Simulation summary

PET-OMat-S (machine-learned potential) run on AgInSe₂ [#38] finished: transverse wave speed cT in a polycrystalline solid = 1.448 km s⁻¹, θD from the mean sound velocity = 157.7 K; vs lab value: AgInSe2 (chalcopyrite, I-42d): Debye temperature 138 K (single crystal); AgInSe2 (tetragonal chalcopyrite, I-42d): transverse speed of sound 1.515 km/s (ceramic, ultrasonic resonance interference)
GGA-PBEsol run on Cd₅S₂Se₂Te [#1] finished: transverse wave speed cT in a polycrystalline solid = 1.975 km s⁻¹, θD from the mean sound velocity = 232.1 K
MACE-MPA-0 (machine-learned potential) run on Mg₂Y₂Rh₄SnSi₃ [#2], ordering with P1̄ symmetry, 42% of pairs unlike finished: transverse wave speed cT in a polycrystalline solid = 2.887 km s⁻¹, θD from the mean sound velocity = 366.7 K
GGA-PBEsol run on B₂AsP [#115] finished: transverse wave speed cT in a polycrystalline solid = 5.841 km s⁻¹, θD from the mean sound velocity = 821.2 K
GGA-PBEsol run on InAl4N5 [Imm2] finished: transverse wave speed cT in a polycrystalline solid = 4.882 km s⁻¹, θD from the mean sound velocity = 719.9 K
r²SCAN run on ScAgAlSn [#47] finished: transverse wave speed cT in a polycrystalline solid = 2.679 km s⁻¹, θD from the mean sound velocity = 330.4 K
r²SCAN run on ThSeF₂ [#59], lattice parameters set to ThSF₂ values finished: transverse wave speed cT in a polycrystalline solid = 2.540 km s⁻¹, θD from the mean sound velocity = 334.9 K
BEEF-vdW run on KHSe [#11] (remark: doubtful: it relaxed to a cell whose proportions differ from the given one's by over 8%) finished: transverse wave speed cT in a polycrystalline solid = 1.588 km s⁻¹, θD from the mean sound velocity = 173.8 K
SevenNet-l3i5 (machine-learned potential) run on CaPd₆Bi [#38] finished: transverse wave speed cT in a polycrystalline solid = 1.905 km s⁻¹, θD from the mean sound velocity = 245.2 K
PET-OMAD-S (machine-learned potential) run on LiCuAlGaSe₄ [#40] finished: transverse wave speed cT in a polycrystalline solid = 2.177 km s⁻¹, θD from the mean sound velocity = 259.7 K
GGA-PBEsol run on Ca2CoPt3 [R-3m] (remark: not the ground state) finished: transverse wave speed cT in a polycrystalline solid = 2.313 km s⁻¹, θD from the mean sound velocity = 296.6 K
GGA-PBEsol run on SrPt₄Sn [#216] (remark: doubtful) finished: transverse wave speed cT in a polycrystalline solid = 1.296 km s⁻¹, θD from the mean sound velocity = 165.4 K